Simulation summary

With PET-OMat-S (machine-learned potential), we obtain for Sc$_5$AlN$_6$ (space group P31m, No. 157) a bulk modulus B of 158 GPa.
With LDA, we obtain for Ba3Sn2 (space group P43212) (-1% uniaxial strain along [001]) (remark: doubtful: the k-points may have missed a band edge, or a crossing of bands) a m$_e$* of 1.03 m0.
With PBE+D3, we obtain for Ag$_6$ZnSn (space group Pmm2, No. 25) (at 5 GPa) a density of states within about 0.2 eV of the Fermi energy of 0.319 states/eV per atom.
With PBEsol, we obtain for ScAlN$_2$ (space group Pm, No. 6) an a of 5.248 Å, a b-axis length of 3.030 Å, a unit-cell parameter c of 7.387 Å, a volumetric mass density of 4.239 g/cc, an average nearest-neighbor distance ⟨d$_{NN}$⟩ of 2.091 Å and an interaxial angle β in the conventional cell of 90.13 degrees.
With MEAM (force field), we obtain for Mn$_3$FeNi$_{12}$ (space group P4/mmm, No. 123) (+3% biaxial strain in the (001) plane) a strain energy E$_s$ of 13.08 meV per atom and a mean in-plane stress (negative in compression) of 5.946 GPa.
Calculations on SrCaH$_4$ (space group Cmc2$_1$, No. 36) (at 2 GPa) with r²SCAN+D3(BJ) yield an atomic volume of 13.2 Å3/atom.
In experiments on BiSBr (Pnma), the volume is 26.00 Å³/atom (diffraction). Calculations on demicheleite-(Br) (BiSBr) (space group Pnma) with r²SCAN+D4 yield an atomic volume of 27.7 Å3/atom.
With HSE06@PBE, we obtain for HfSn3O8 (space group Cmmm) (-1% biaxial strain in the (001) plane) a calculated E$_{gap}$ of 3.42 eV.
Calculations on IrPtCoAl$_3$ (space group P4mm, No. 99) (-0.8% uniaxial strain along [100]) with PBEsol yield a density of states within about 0.2 eV of the Fermi energy of 0.357 states/eV per atom, a strain energy E$_s$ of 0.494 meV per atom and a tension-positive uniaxial stress of -1.728 GPa.
Calculations on AuAg12In3 (space group Pmmm) (-0.8% uniaxial strain along [010]) with r2SCAN yield a density of states within about 0.4 eV of the Fermi energy of 0.284 states/eV per atom, a strain energy E$_s$ of 0.345 meV per atom and a tension-positive uniaxial stress of -0.715 GPa.
With PBEsol, we obtain for K$_2$SnO$_2$ (space group Immm, No. 71) (on the lattice of K2ZnO2) a density of states within about 0.2 eV of the Fermi energy of 0.399 states/eV per atom.
With PET-OMAD-S (machine-learned potential), we obtain for Cd$_2$HgTe$_3$ (space group I$\bar{4}$m2, No. 119) (remark: without LO-TO splitting) a highest Γ-point phonon frequency of 147 cm⁻¹.